compound  symmetry  case  functional  remark  result  measured
rhombohedral Cs4Na4Tl4BiSb3  R3m, No. 160  -  PBEsol  -  formation enthalpy -0.3 eV/atom  -
CaAuBi  P63mc  -  PBEsol  -  theoretical energy band gap 0.0 eV  -
NbCrW4CN5  Pm  -  r2SCAN  -  mean atomic volume 10 Å^3/atom  -
trigonal ZnTiN2  P3m1, No. 156  -  TASK  -  me* 1.72 m_e  -
hexagonal MoPt5  P-62m, No. 189  -  PBEsol  -  DOS near EF (about ±0.2 eV) 1.202 states/eV per atom  -
rhombohedral Se  R-3, No. 148  -  LDA  -  theoretical minimum direct energy gap 1.538 eV  Se (P3221): smallest direct gap = 1.95 eV (at an unstated temperature)
tetragonal NdCu2BiO2Se2  P4mm, No. 99  -  HISS  doubtful: the run may have ended in a false, metastable or unconverged electronic or spin state  theoretical energy band gap 0.0 eV  -
2H-Si  -  -1.2% (11-20) biaxial strain  r2SCAN  -  mean atomic volume 20 Å^3/atom  unstrained Si (Fd-3m): volume = 20.02 Å³/atom (300 K, diffraction)